Calculated properties

We ran LDA on AlB5N6 [No. 189] (remark: doubtful: it includes the strain energy of another functional's geometry) and found that its formation energy is -1.32 eV per atom.
We ran HSE06 on ordered TiSi0.5Ge0.5N2O [No. 1] and found that its calculated band gap is 3.85 eV.
When ordered Mg7Si0.5Ge0.5N6 [No. 23] is calculated with PBE0@PBE, the calculated band gap is 3.22 eV.
When ordered Sn0.5Ge0.5O2(100) [No. 113] (6.9 Å film) is calculated with PBE0@PBE, the electron affinity is 5.61 eV.
We ran r²SCAN on ordered Sc0.5In0.5N(110) [No. 123] (11.4 Å film) (remark: doubtful: it includes the strain energy of another functional's geometry) and found that its surface energy is 1.08 J/m².
When SrLi4Se2I2 [No. 123] is calculated with GGA-PBEsol, the lattice constant a is 4.686 Å and the lattice constant c is 11.26 Å.
When ordered Mg0.5Zn0.5S(11-20) [No. 160] (5.8 Å film) is calculated with GGA-PBEsol, the mean distance to the nearest neighbour is 2.302 Å, the distance between the film's outermost nuclei is 4.205 Å and the shortest distance between two atoms is 2.238 Å.
When ordered Ba0.5Ca0.5WO4 [No. 82] is calculated with GGA-PBEsol, the shear modulus (Hill average) is 26.49 GPa, the Young's modulus (Hill average) is 70.49 GPa, the highest zone-centre vibration of the computed cell is 919.5 cm⁻¹, the energy of mixing from CaWO4 and BaWO4 in the I41/a structure is 32.63 meV/atom, the Poisson's ratio (Hill average) is 0.331 and the longitudinal speed of sound in a polycrystal is 4.059 km/s.
We ran GGA-PBEsol on ordered NbW0.5Mo0.5(010) [No. 65] (6.8 Å film) and found that its calculated band gap is 0.00 eV.
When a freestanding sheet of Bi2Te3 [No. 166] (3 layers) is calculated with r²SCAN+D3(BJ), the electron affinity is 4.39 eV. Experiment gives Bi2Te3 (R-3m) an electron affinity of 5.2 eV.
When a slab model of the (100) surface of CoIrGeSi (about 14 Å thick (on the ordered crystal's own axes), with Ta for the outermost Ge) is calculated with GGA-PBEsol, the density of states within about 0.2 eV of the Fermi level is 0.446 states/eV per atom.
We ran PET-OMat-S (machine-learned potential) on a neutral Te vacancy in TeSe5 [P1] (30-atom cell, Te-rich) and found that its formation energy is 1.12 eV.
When ordered Sc0.6Al0.2In0.2N [No. 8] is calculated with r²SCAN, the density is 5.181 g/cm³, the mean distance to the nearest neighbour is 2.168 Å, the lattice constant a is 10.39 Å, the lattice constant b is 3.164 Å, the lattice constant c is 7.749 Å and the β of the conventional cell is 119.3 °.
When WC [F-43m] is calculated with revPBE, the volume is 13.1 Å³ per atom. Measurements on WC (P-6m2) find a volume of 10.38 Å³/atom (300 K, diffraction).
We ran GGA-PBE on Al2GaP3(11-20) [No. 156] (5.8 Å film) and found that its ionization potential is 5.58 eV.
We ran r²SCAN on KO3Cl phase II [R3m] and found that its volume is 16.2 Å³ per atom. When KO3Cl (P21/m) is measured, the volume is 17.05 Å³/atom (diffraction).